DFT results

rhodochrosite (MnCO3) in R-3c by PBE+U => maximum atom-resolved spin moment 4.650 Bohr magnetons [measured: ordered moment 5 μB (calcite, for Mn)]
SnHgSe2 in R-3m by PBEsol => density of states N(E) averaged over approximately EF ± 0.2 eV 0.391 states/eV per atom, average band velocity magnitude at EF 7.471 10⁵ m/s
HfRh3 in Pm-3m by PBEsol => average volume per atom 14.8 Å³/atom [measured: volume 14.96 Å³/atom (diffraction)]
B1 iron monoxide by PBEsol (remark: without LO-TO splitting) => highest Γ-point phonon frequency 273 cm^-1 [measured: highest zone-centre phonon 320 cm⁻¹ (rock salt, inelastic neutron scattering)]
TaRu3 in R-3m by PBE => density of states N(E) averaged over approximately EF ± 0.4 eV 1.117 states/eV per atom, total energy with respect to the Pm-3m structure -1.25 meV per atom
Ba4CaO5 in I4/mmm, +0.8% biaxial strain in the (100) plane by PBE => hole effective mass (harmonic mean over directions) 1.098 m0, strain energy per atom 0.844 meV per atom, mean in-plane stress (negative in compression) 0.926 GPa
NiAs-type molybdenum mononitride, +6.75% [11-20]/[0001] shear strain by PBEsol => average distance from each atom to its closest neighbor 2.100 Å, shortest N–X distance (X in the first shell) 2.100 Å, longest N bond length in the first coordination shell 2.225 Å
Cs2LiBiBr6 in Fm-3m, +1% uniaxial strain along [111] by PBEsol => static relative permittivity 16.9
cubic perovskite caesium cadmium fluoride in Pm-3m by HSE06 => calculated direct band gap 6.342 eV
Na3Eu3GaAs4 in P63mc by PBE+U => net magnetic moment μ 0.64 μB/atom
AgAlW2O8 in C2/c by PBEsol => average volume per atom 11.1 Å³/atom
Hf3TaNb2C6 in P-3m1, biaxially strained by -2.4% in the (11-20) plane by PBE => density of states N(E) averaged over approximately EF ± 0.4 eV 0.284 states/eV per atom, strain energy per atom 29.01 meV per atom, mean in-plane stress (negative in compression) -16.17 GPa
SnSi2O6 in C2 by PBEsol => ΔEf -2.33 eV/atom
W2Mo2Se7Te in Pm, biaxially strained by -2% in the (001) plane by PBE0@PBE => calculated band gap 1.87 eV
Sr2FeSb2O6 in I4/mmm by PBE+U => net magnetic moment μ 0.00 μB/atom
NiAs-type AlP in P63/mmc by PBEsol => density of states N(E) averaged over approximately EF ± 0.2 eV 0.170 states/eV per atom, average band velocity magnitude at EF 5.805 10⁵ m/s, total energy per atom referenced to the wurtzite (B4) structure 164.8 meV per atom